{"formula": "AgInS2", "sg": "I-42d", "case": "on the lattice of AgInSe2", "xc": "PBE", "theoretical band gap [eV]": 0.24, "experimental value": "unstrained AgInS2 (chalcopyrite, I-42d): band gap = 1.9 eV (298 K, low-temperature form)"}
{"formula": "Co1 Pd2 Pt1 Si4", "sg": "Pm", "xc": "LAK", "theoretical band gap [eV]": 0.00}
{"formula": "Bi2 Ge1 Te4", "case": "nanosheet, +6% in-plane biaxial strain", "xc": "PBE", "theoretical band gap [eV]": 0.00}
{"formula": "magnesium chloride (MgCl₂)", "sg": "P4₂/mnm", "xc": "HSE06@PBE", "theoretical band gap [eV]": 5.96, "experimental value": "MgCl2 (R-3m): band gap = 9.2 eV"}
{"formula": "titanium dioxide (TiO₂)", "sg": "P4₂/nmc", "case": "cell parameters taken from ZrO₂", "xc": "GW (G0W0 from LDA)", "theoretical band gap [eV]": 2.80, "experimental value": "unstrained TiO2 (phase not stated): band gap = 3.03 eV (300 K)"}
{"formula": "3R-tungsten disulfide", "sg": "R3m", "case": "-2.25% biaxial strain parallel to (0001)", "xc": "PBE+D3(BJ)", "theoretical band gap [eV]": 0.97, "experimental value": "unstrained WS2 (3R, R3m): optical gap = 2.07 eV"}
{"formula": "Cs2AgBiBr6", "sg": "Fm-3m", "xc": "B3LYP", "theoretical band gap [eV]": 2.46, "experimental value": "band gap = 2.02 eV"}
{"formula": "CuP2", "sg": "P21/c", "case": "+0.8% uniaxial strain along [010]", "xc": "HSE06+D3(BJ)", "theoretical band gap [eV]": 1.47, "experimental value": "unstrained CuP2 (P21/c): band gap = 1.51 eV (optical absorption edge at room temperature)"}
{"formula": "GeSb2Te4", "case": "sheet", "xc": "HSE06@PBE", "theoretical band gap [eV]": 0.68}
{"formula": "Ga1 In3 Te4", "sg": "P3m1", "xc": "PBE+D3", "remark": "doubtful: the gap is so narrow that the bands may be crossed or inverted", "theoretical band gap [eV]": 0.07}
{"formula": "Ba1 Hf2 O6 Sr1", "sg": "Cmmm", "case": "-1.5% axial strain in the [100] direction", "xc": "PBE", "theoretical band gap [eV]": 3.65}
{"formula": "S1 Se1 Sn1", "sg": "P2/m", "xc": "SCAN", "theoretical band gap [eV]": 0.96, "experimental value": "S1 Se1 Sn1 (alloy, P-3m1): band gap = 1.59 eV (nanostructure, diffuse reflectance)"}